First-principles data

Within PBEsol, Ta2NbVW2Mo2 (Cmcm, No. 63) is found to have a formation enthalpy of -0.09 eV atom⁻¹.
Within r2SCAN, an AuAg8(100) slab (I4/mmm, No. 139) (film 17.2 angstroms in thickness) is found to have an E_vac − EF of 4.15 eV.
ZrBi (P4/nmm, No. 129) was studied in PBEsol, where its V/N equals 24.5 Å³/atom. Measurements on ZrBi (Cmcm) find a volume of 24.80 Å³/atom (293 K, diffraction).
Within HSE06, MgZr2N (R3m, No. 160) is found to have a theoretical band gap of 0.00 eV.